Calculated properties

crystal, space group, system, theory, remark, result, measured
moganite (SiO2), C2/c, -1% uniaxial strain along [001], HSE06@PBE, -, computed bandgap energy 7.83 eV, unstrained SiO2 (phase not stated): band gap 9.0 eV (indirect)
D022 TaAl3, -, -, RPBE, -, average DOS within approximately ±0.2 eV of the Fermi level 0.170 states/eV per atom; ⟨vF⟩ 3.424 10⁵ m/s, -
ordered HgS0.5Se0.5, P-4m2, +0.5% uniaxial strain along [001], Stillinger-Weber (force field), -, V/N 26.6 Å³/atom, -
cubic BaZrO3, Pm-3m, +2.25% uniaxial strain along [001], r²SCAN, -, ρ 6.090 g/cm3; mean NN distance 2.278 Å; minimum first-shell distance around Zr 2.094 Å; maximum distance from Zr to its first-shell neighbors 2.150 Å; average lateral strain -0.452 %, unstrained BaZrO3 (Pm-3m): density 6.26 g/cm³ (pycnometry)
RuCo3GeSi3, R3, -, LDA, -, average DOS within approximately ±0.2 eV of the Fermi level 0.711 states/eV per atom; spin polarisation of the electronic states near the Fermi level -20.77 %; largest atomic spin magnetic moment 0.196 μB, -
Li2Ag4O3, P-3m1, at 6 GPa, GGA-PBEsol, -, V/N 11.7 Å³/atom, -
VSn3S8, P2/m, -1.5% uniaxial strain along [100], PBE+D3(BJ), -, lattice parameter a 6.208 Å; b-axis length 3.579 Å; lattice parameter c 11.32 Å; ρ 4.380 g/cm3; mean NN distance 2.487 Å; minimum first-shell distance around S 2.353 Å, -
B2 CoAl, -, -, LDA, -, average DOS within approximately ±0.2 eV of the Fermi level 0.395 states/eV per atom; ⟨vF⟩ 3.234 10⁵ m/s; polycrystalline shear modulus in the Voigt-Reuss-Hill approximation 126.7 GPa; Hill-averaged Young's modulus 315.8 GPa, Young's modulus 294 GPa (B2)
Sn, I-43d, -, SevenNet-l3i5 (machine-learned potential), -, V/N 28.3 Å³/atom, Sn (I41/amd): volume 27.05 Å³/atom (diffraction)
CdHgS2, P3m1, -, PET-OMat-S+D3(BJ) (machine-learned potential), -, elastic stiffness coefficient c44 13.52 GPa; VRH Poisson's ratio 0.377; aggregate compressional wave velocity VP 3.557 km/s; shear sound speed (polycrystalline) 1.581 km/s; Debye temperature from elastic constants 180.2 K, -
AuAg7InGa, Pm, -, MACE-MPA-0 (machine-learned potential), without LO-TO splitting, highest phonon wavenumber at q = 0 (without LO–TO splitting) 149 cm-1, -
high-pressure rhombohedral KO3Cl, -, on the lattice of KO3Br, GGA-PBEsol, without LO-TO splitting, highest phonon wavenumber at q = 0 (without LO–TO splitting) 896 cm-1, unstrained KO3Cl (P21/m): highest zone-centre phonon 982 cm⁻¹ (Raman)
rock-salt NaI, -, -0.5% biaxial strain in the (111) plane, TPSS, -, effective mass of electrons 0.28 m₀, -
YLi2B2C, I4/mmm, -, GGA-PBE, -, ρ 2.932 g/cm3; mean NN distance 1.941 Å; lattice parameter a 3.565 Å; lattice parameter c 12.16 Å; average distance from the Li site to its 4 nearest neighbors 2.390 Å, -
Cd4HgS5, P3m1, -0.8% uniaxial strain along [0001], Stillinger-Weber (force field), -, V/N 24.8 Å³/atom, -
Sb2AlAs3, P3m1, -, SevenNet-l3i5 (machine-learned potential), -, V/N 32.3 Å³/atom, -